Calculated properties

1. SnNb2O6 (C2/c): r2SCAN+D3(BJ) volume 12.9 Å^3/atom [measured: volume = 12.87 Å³/atom (diffraction)]
2. Ba2C3 (No. 58): GLLB-SC effective mass of electrons 0.93 m₀
3. PdAgO2 (No. 47): TM volume 13.6 Å^3/atom
4. B2 ruthenium aluminide (No. 221), +1.5% biaxial strain in (110), no Poisson relaxation: PET-MAD-S 1.6 (machine-learned potential) lowest optical-branch frequency at the BZ center (negative for an imaginary mode) 290.3 cm^-1